[vdW-DF-cx] tetragonal CaMgIn (P4/nmm), under 4 GPa: near-Fermi-level density of states (DOS, window half-width ≈ 0.2 eV) = 0.416 states/eV per atom
[r²SCAN] orthorhombic Ta6NiPt3 (Amm2), +1.5% biaxial strain parallel to (100): atomic volume = 16.8 Å³/atom
[GGA-PBEsol] tetragonal Cs2SnCl3I (I4mm): c13 = 6.07 GPa, c33 = 21.72 GPa, c44 = 2.39 GPa, ν_VRH = 0.324
[HSE] rhombohedral NaLaIn2Cl6 (R3): effective mass of electrons = 0.79 m_e
[vdW-DF3-opt1] triclinic SiAsS (P-1), under uniaxial strain of +2.4% in the [100] direction: atomic volume = 22.8 Å³/atom
[GGA-PBEsol] rhombohedral CdInPTe (R3m): lowest zone-center optical phonon frequency (negative if imaginary) = 36.11 cm-1
[DFT-LDA] NbS2 (R-3m), at 0.5 GPa: calculated band gap = 0.00 eV [expt.: NbS2 (phase not stated) at ambient pressure: band gap = 0 eV (a metal, no gap)]
[PET-MAD-S 1.6+D3(BJ) (machine-learned potential)] rhombohedral TiSnPtS6 (R3), under 2 GPa: atomic volume = 19.5 Å³/atom
[MS1] Cd2AlNO2 (Cmc21): formation energy from the elements = -1.25 eV per atom
[r²SCAN] tetragonal SrPt2As2 (I4/mmm): formation energy from the elements = -0.81 eV per atom
[r²SCAN] orthorhombic VFeRhPt (Pmmm), under uniaxial strain of +0.5% in the [001] direction (remark: doubtful): a-axis lattice constant = 3.689 Å, unit-cell edge length b = 3.806 Å, lattice parameter c = 3.902 Å, density = 12.27 g/cm3, mean nearest-neighbor separation = 2.650 Å, shortest Rh nearest-neighbour distance = 2.650 Å
[GGA-PBEsol] cubic Mg2Si (magnesium silicide) (Fm-3m) (remark: without LO-TO splitting): top zone-centre optical mode = 281 cm-1 [expt.: highest zone-centre phonon = 266.9 cm⁻¹ (300 K, infrared-active TO mode)]
[sX-LDA] tetragonal HfTe (I41md): atomic volume = 21.9 Å³/atom
[PBEsol+U] monoclinic ordered EuHf0.5Zr0.5P2 (P2/m) (remark: not the ground state): total magnetic moment per atom = 1.72 μB/atom
[GAM] tetragonal ordered PbS0.25Se0.5Te0.25 (P-4m2): atomic volume = 43.6 Å³/atom
[r²SCAN] VTaP2 (Imm2), on the lattice of VMoP2 (remark: doubtful): resistivity ρ at 300 K = 22.0 μΩ·cm
[GGA-PBEsol] monoclinic SnPb3Cl8 (Cm): formation energy from the elements = -1.16 eV per atom
[PBEsol+DMFT] TiC (P-6m2), on the lattice of TiN: largest paramagnetic-state d-shell local moment at long times = 0.044 μB, highest instantaneous on-site magnetic moment of the d electrons = 1.498 μB, effective mass enhancement = 1.063
[WC] Zr3TiN (Pm-3m): formation energy from the elements = -0.86 eV per atom
[rVV10] monoclinic C2BiO3 (C2/m), -1.6% biaxial strain parallel to (100): strain energy = 3.024 meV per atom, average in-plane stress (tensile positive) = -2.178 GPa
[GW (G₀W₀@HSE06)] α-SnS (Pnma) (remark: doubtful: the result may owe much to the strain of another method's geometry): calculated band gap = 1.42 eV [expt.: band gap = 1.08 eV (orthorhombic)]
[MACE-MPA-0 (machine-learned potential)] NaAg4Br5 (I4/mmm), +1.6% biaxial strain in the (001) plane, other dimensions held (remark: without LO-TO splitting): top zone-centre optical mode = 135 cm-1
[PBEsol+DMFT] tetragonal SrTi2C2 (I4/mmm): largest paramagnetic-state d-shell local moment at long times = 0.102 μB, highest instantaneous on-site magnetic moment of the d electrons = 1.552 μB, effective mass enhancement = 1.137
[GGA-PBEsol] orthorhombic B3P2Sb (Imm2), +3.6% strain along [100], no Poisson relaxation: strain energy = 16.33 meV per atom, stress along the uniaxial loading direction (positive for tension) = 10.51 GPa